Compound	Symmetry	Case	Theory	Vacuum work function [eV]	measured
rock-salt indium monoselenide	No. 225	(001)-oriented surface, 17.4 Å film	LDA	4.55	InSe (R3m): work function = 4.5 eV ((001) face, XPS secondary-electron cutoff)
Fe₂Ni₅	No. 15	(100)-oriented surface, 10.9 Å film	r²SCAN	4.20	-
Fe2Pt2Ni3	C2/m	(100) surface, 12.2 Å film	BEEF-vdW	4.78	-
NbRuRhAl	P4mm	(110) surface, 4.2 Å film	PBEsol	4.59	-
Zr2Al3	-	(110) film, about 9 Å thick ({210} on the underlying cubic axes), with Sn for the outermost Al	LDA	3.97	-
AuAl	No. 62	(100)-oriented surface, 6.2 Å film	r²SCAN	4.38	-
B₂PSb	No. 160	(11-20)-oriented surface, 5.2 Å film	r²SCAN	5.40	-
Mg₃RhCu₂In₃	No. 189	(10-10)-oriented surface, 13.1 Å film	BLYP	3.43	-
ScHfP₂	No. 141	(110)-oriented surface, 7.4 Å film	PBEsol	4.08	-
Hf₃MoRu₂	No. 123	(110)-oriented surface, 4.5 Å film	PBEsol	3.98	-
Sr₇Ca₃	No. 2	(100)-oriented surface, 11.1 Å film	HSE06	2.52	-
NaCuZrTe₃	No. 62	(100)-oriented surface, 22.1 Å film	PBEsol	3.39	-